compound	symmetry	case	method	remark	result	expt.
InAl3O6	R3	-	LDA	-	volume 9.3 Å³ per atom	-
Ga6P3As2Sb	No. 1	-	PBEsol	doubtful: it relaxed to a cell whose proportions differ from the given one's by over 8%	volume 22.2 Å³ per atom	-
Sr2MnGa3As4	P2/m	-	PBE	-	volume 25.2 Å³ per atom	-
GeBi2Te4	No. 160	-	LDA	-	volume 31.0 Å³ per atom	GeBi2Te4 (R-3m): volume 29.61 Å³/atom (diffraction)
CoAu2CuSn4	No. 10	-	SevenNet-l3i5 (machine-learned potential)	without LO-TO splitting	highest zone-center phonon 181 cm⁻¹	-
α-beryllium chloride	-	+4.5% uniaxial strain along [001], other dimensions held	r2SCAN+D3(BJ)	-	mean distance to the nearest neighbour 2.044 Å; shortest distance from Be to its first shell of neighbours 2.044 Å; longest distance from Be to its first shell of neighbours 2.044 Å	-
YScIn2N4	P4/mmm	-	WC	-	density of states within about 0.2 eV of the Fermi level 0.008 states/eV per atom	-
NaScPd6O8	Pm-3	-	PBE	doubtful	longitudinal speed of sound in a polycrystal 5.618 km/s; transverse speed of sound in a polycrystal 2.585 km/s; elastic Debye temperature 377.6 K	-
TaWMo2C4	No. 156	on the lattice of TaWMo2N4	PBEsol	-	mean distance to the nearest neighbour 1.989 Å; mean distance from the C site to its 4 nearest neighbours 2.028 Å	-
MgZn3O4	Pm	-	HSE06	-	theoretical band gap 3.03 eV	Mg0.25Zn0.75O (alloy, wurtzite, P63mc): band gap 3.8 eV (film, 300 K, optical absorption)
Sc3BSn	Pm-3m	-	PET-OMAD-S (machine-learned potential)	-	bulk modulus 84 GPa	-
MnFeNi2	No. 47	+2% biaxial strain in the (001) plane, other dimensions held	AM05	-	magnetic moment 0.00 μB per atom	-